## Na2HCl (R-3m, No. 166), -1.6% biaxial strain in the (0001) plane
GGA-PBEsol results
strain normal to the (0001) plane: 0.929 %

## B3 AlSb
PBE0 results
calculated smallest direct gap: 2.906 eV
experimental value: smallest direct gap = 2.3 eV (zincblende, 0 K, at zone centre)

## K2NaCl3 (P-3m1, No. 164), +2.4% biaxial strain in the (0001) plane, other dimensions held
GGA-PBE results
static permittivity: 7.2

## CuGaO2 (Cmc21), +4.5% biaxial strain in the (010) plane
rev-vdW-DF2 results
lattice constant a: 3.346 Å
lattice constant b: 5.606 Å
lattice constant c: 10.45 Å
density: 5.602 g/cm³
mean distance to the nearest neighbour: 1.914 Å
shortest distance from O to its first shell of neighbours: 1.862 Å
experimental value: unstrained CuGaO2 (R-3m): density = 6.034 g/cm³ (X-ray)

## Ga8P5Bi2Sb (R3m, No. 160)
PET-OMAD-S (machine-learned potential) results
shear modulus (Hill average): 27.82 GPa
Young's modulus (Hill average): 72.42 GPa
elastic constant C11: 98.56 GPa
elastic constant C12: 43.16 GPa
elastic constant C13: 36.43 GPa
elastic constant C33: 118.1 GPa

## Li2Ca2SbAs (Pmm2, No. 25), -1.2% uniaxial strain along [100]
GGA-PBE results
volume: 23.7 Å³/atom

## Sc2InN3 (P-3m1, No. 164)
GW (G₀W₀@PBEsol) results
calculated band gap: 2.10 eV

## IrTe2 (P-3m1)
PBE+D3(BJ) results
volume: 23.7 Å³/atom
experimental value: IrTe2 (C2): volume = 23.77 Å³/atom (100 K, diffraction)

## CuCrTiS4 (Imma), +1% biaxial strain in the (100) plane
r²SCAN results
volume: 17.7 Å³/atom

## Pd3Ru (Pm-3m, No. 221)
GGA-PBE results
lowest optical phonon at the zone centre (negative if imaginary): 151.1 cm⁻¹

## Nb4CrN5 (C2/m)
PET-OMat-S (machine-learned potential) results
remark: without LO-TO splitting
top optical phonon: 581 cm-1

## AlB2-type HfB2 (P6/mmm), +1.6% uniaxial strain along [0001], other dimensions held
r²SCAN results
lowest optical phonon at the zone centre (negative if imaginary): 434.0 cm⁻¹

## B1 YN
r²SCAN results
calculated smallest direct gap: 1.004 eV
experimental value: smallest direct gap = 1.45 eV (powder, optical absorption edge)

## HfSiC2 (P3m1, No. 156)
HSE03 results
calculated smallest direct gap: 1.264 eV

## Cu2NiSn (Amm2, No. 38), +2.25% uniaxial strain along [100]
r²SCAN results
density of states within about 0.2 eV of the Fermi level: 0.405 states/eV per atom
energy relative to the unstrained cell: 3.679 meV/atom
uniaxial stress, positive in tension: 3.931 GPa

## SnGe3Te4 (C2/m, No. 12)
DFT-LDA results
shear modulus (Hill average): 40.00 GPa
Young's modulus (Hill average): 96.12 GPa
Poisson's ratio (Hill average): 0.201
longitudinal speed of sound in a polycrystal: 4.034 km/s
transverse speed of sound in a polycrystal: 2.466 km/s
elastic Debye temperature: 271.1 K
experimental value: Ge0.75Sn0.25Te (alloy, R3m): longitudinal speed of sound = 3 km/s (resonant ultrasound spectroscopy), transverse speed of sound = 1.6 km/s (resonant ultrasound spectroscopy); SnGe3Te4 (alloy, R3m): shear modulus = 16.5 GPa (resonant ultrasound spectroscopy at room temperature), Young's modulus = 42.9 GPa (resonant ultrasound spectroscopy at room temperature), Poisson's ratio = 0.29 (resonant ultrasound spectroscopy at room temperature)